First-principles data

Cs2Ag3CrO4 (space group Ibam) by DFT (r2SCAN) -> largest spin moment on one atom 1.850 μB
Cs1 Mn1 O8 Sn3 (space group No. 7) by DFT (r2SCAN) -> largest spin moment on one atom 3.790 μB
magnetite (Fe3O4) (space group Fd-3m), +2.4% biaxial strain in the (001) plane, other dimensions held by DFT-PBE (remark: not the ground state) -> largest spin moment on one atom 3.942 μB, energy relative to the unstrained cell 10.34 meV/atom, mean in-plane stress, positive in tension 7.029 GPa; vs measured: unstrained Fe3O4 (Fd-3m): ordered moment = 3.82 μB (single crystal, for Fe, 298 K, A (tetrahedral) site, 1.2% Ti, room temperature uncertain)
Au1 Fe1 O3 (space group No. 8) by DFT (r2SCAN) -> largest spin moment on one atom 3.960 μB
Ba2 F12 Mn2 V1 (space group No. 2) by DFT (r2SCAN) -> largest spin moment on one atom 4.490 μB
Hg1 Mn2 S1 Se2 (space group No. 44), cell parameters taken from HgZn2SSe2 by DFT-PBE -> largest spin moment on one atom 4.287 μB
Mn1 Se2 Zn1 (space group No. 156), biaxially strained by -1.6% in the (11-20) plane by DFT-PBEsol -> largest spin moment on one atom 4.172 μB, energy relative to the unstrained cell 3.420 meV/atom, mean in-plane stress, positive in tension -1.320 GPa
Au1 Cu4 Gd1 Zn1 (space group No. 62) by PBE+U -> largest spin moment on one atom 6.920 μB
Ba1 Fe1 O5 Y2 (space group No. 127) by PBE+U -> largest spin moment on one atom 3.680 μB
rhombohedral iron(III) fluoride, under +3.38% shear between [11-20] and [1-100] by DFT-PBE -> largest spin moment on one atom 4.027 μB; vs measured: unstrained FeF3 (rhombohedral, R-3c): ordered moment = 4.45 μB (for Fe, neutron diffraction)
Ag2 Cl6 Re1 (space group No. 148), biaxially strained by -2.4% in the (0001) plane by DFT (LDA) -> largest spin moment on one atom 2.284 μB
K2RhF6 (space group P-3m1) by DFT (r2SCAN) -> largest spin moment on one atom 0.588 μB
Mn1 O4 Tl1 Y1 (space group No. 129) by DFT (r2SCAN) -> largest spin moment on one atom 2.790 μB
Fe3NO4F3 (space group R3) by DFT (r2SCAN) -> largest spin moment on one atom 3.630 μB
Ge1 Ni2 O4 (space group No. 121) by DFT-PBE -> largest spin moment on one atom 1.509 μB; vs measured: Ge1 Ni2 O4 (spinel, Fd-3m): ordered moment = 2.2 μB (for Ni, neutron diffraction)
Co4 Mg1 O5 (space group No. 82) by DFT-PBE -> largest spin moment on one atom 2.481 μB
S5 Ta1 V1 (space group No. 6), under an applied pressure of 0.5 GPa by DFT-PBE (remark: doubtful) -> largest spin moment on one atom 0.362 μB
Bi1 Cu1 Mn2 Se4 (space group No. 8), uniaxial strain ∥ [010]: +2% by DFT (LDA) -> largest spin moment on one atom 4.215 μB
Ba4 Cr1 O12 Re2 (space group No. 166) by PBE+U -> largest spin moment on one atom 2.820 μB
Ba2CuFe2O5 (space group Immm) by PBE+U -> largest spin moment on one atom 3.660 μB
spinel cobalt(II,III) oxide, biaxially strained by +1.6% in the (111) plane by PW91 -> largest spin moment on one atom 2.267 μB; vs measured: unstrained Co3O4 (spinel, Fd-3m): ordered moment = 3.4 μB (for Co, neutron diffraction)
Al3 Fe2 La5 (space group No. 63) by DFT-PBE -> largest spin moment on one atom 1.320 μB
Fe22InC6 (space group Fm-3m) by DFT-PBE -> largest spin moment on one atom 2.880 μB
lithium cuprate (space group No. 71) by PBE+D3(BJ) -> largest spin moment on one atom 0.710 μB; vs measured: ordered moment = 0.963 μB (orthorhombic Immm, single crystal, for Cu, 2 K, single-crystal neutron diffraction)